| Formula | Case | Method | Remark | Result | expt. |
|---|---|---|---|---|---|
| gaseous W(C2H4)(CO)4 | name: tetracarbonyl(ethylene)tungsten | ωB97M-V//ωB97X-D3(BJ) | not checked against measurements | vertical ionization energy 7.75 eV; ionization energy (adiabatic) 7.54 eV; electron affinity (vertical) 1.03 eV; electron affinity (adiabatic) 1.60 eV; vertical detachment energy of the anion 2.22 eV | - |
| cyclo[CCHCHCHCH] adsorbate on the Si-terminated (110) surface of Mo5Si3 | - | rev-vdW-DF2 | this method missed its lab check | formation energy relative to CH4(g) and H2(g) 5.41 eV | - |
| GaN | As atom occupying a N lattice site adjacent to a P atom occupying a N lattice site, charge +2, C1 symmetry, local vibrational mode: the 2nd highest of 2, in a phonon gap | HSE06 at r²SCAN's lattice | its lab check passed, but had no case like this | harmonic wavenumber ν̃ 447 1/cm | - |
| alpha-Al2O3 | averaged over directions | r²SCAN + Boltzmann transport (3- and 4-phonon and isotope scattering) | not checked against measurements | phonon heat conductivity at a temperature of 200 K 77.4 W/m-K; phonon heat conductivity at a temperature of 300 K 39.5 W/m-K; phonon heat conductivity at a temperature of 400 K 27.0 W/m-K; phonon heat conductivity at a temperature of 600 K 17.0 W/m-K | thermal conductivity 30 W/(m K) (300 K) |
| IrF on O/Ir(111) at an O precoverage of 7.8 atoms/nm² | 1.03 nm² cell | r²SCAN+rVV10//rev-vdW-DF2 | the same calculation in rev-vdW-DF2 missed its lab check on clean surfaces | reaction energy of formation from solid iridium, gaseous HF and gaseous H2 1.72 eV; ΔE_ads relative to the clean surface (positive = weaker adsorption) 1.07 eV | - |
| aqueous process yielding Si(OSiH3)3(OP(O)(OH)2) + H2 from H3PO4 + SiH(OSiH3)3 | undissociated molecules at 1 mol/L in pure water, no explicit solvent | r²SCAN-D4/SMD//B3LYP-D4 | checked against only a few measurements | free-energy change ΔG from reactants to products at 25 °C -82.9 kJ mol⁻¹ | - |
| a-Si3N4 surface bearing 4.3 NH2 groups and 4.3 NH groups per nm² | reaction N-H* + Hf(NMe2)4 → N-Hf(NMe2)3* + HNMe2 (Hf(NMe2)4 = tetrakis(dimethylamido)hafnium), 1.16 nm² cell, gas at 10 Pa | transition-state theory on rev-vdW-DF2//r²SCAN+rVV10 | this method missed its lab check on sticking probabilities; crowded by its periodic images; its edge-sharing tetrahedra may be unusually reactive; one patch of a glass that a learned potential made; the adsorbed molecule has a nearly broken bond; the slab has a lower form | Arrhenius activation energy at 250 °C, relative to the adsorbed state 0.24 eV; log10 k_fwd (k_fwd in s⁻¹, adsorbed reactant) at 250 °C 10.7 | - |
| bare Ru(0001) | surface Ru atom (bonded to 9 Ru, and to 2 C and N of the adsorbate; 0.1 Å below the adsorbate-free surface's top heavy atom) beside intact adsorbed benzotriazole, coverage 0.99 per nm² | r²SCAN+rVV10 | - | minimum Ru–Ru bond length 2.52 angstrom; max. Ru-Ru bond distance 2.78 angstrom; shortest Ru–C_ads bond distance 2.19 angstrom; longest Ru–C bond length to the adsorbate 2.35 angstrom; Ru(surface)-N(adsorbate) bond distance 2.55 angstrom | - |